Calculated properties

compound & space group & case & method & result & lab value \\
\hline
TiAlAs & Fdd2 & (001) in-plane biaxial strain of +3.6% & DFT-r2SCAN & V/N 16.7 Å³/atom & - \\
In2GaYN4 & Pm & -1% [001] uniaxial strain & HSE06@PBE & computed electronic band gap 1.68 eV & - \\
W3MoSe2Te6 & Pm & - & PBE+D3(BJ) & V/N 23.6 Å³/atom & - \\
2H-silicon & - & +1.6% [0001] uniaxial strain & modified Tersoff (force field) & V/N 20.3 Å³/atom & unstrained Si (Fd-3m): volume = 20.02 Å³/atom (diffraction) \\
Sr2SbVO6 & Pm & +1% [100] uniaxial strain & DFT-PBE & V/N 16.4 Å³/atom & - \\
InGaO3 & R3c & (0001) in-plane biaxial strain of +3% & HSE06@PBE & computed Eg^dir 2.943 eV & unstrained InGaO3 (β-Ga2O3 type, C2/m): band gap = 3.3 eV (approximate) \\
HfPtSiP & P4/nmm & - & DFT (LDA) & D(E) averaged from about 0.2 eV below to about 0.2 eV above EF 0.423 states/eV per atom & - \\
Sc2InAlO6 & R3 & - & RPBE & average electron effective mass 0.46 m_0 & - \\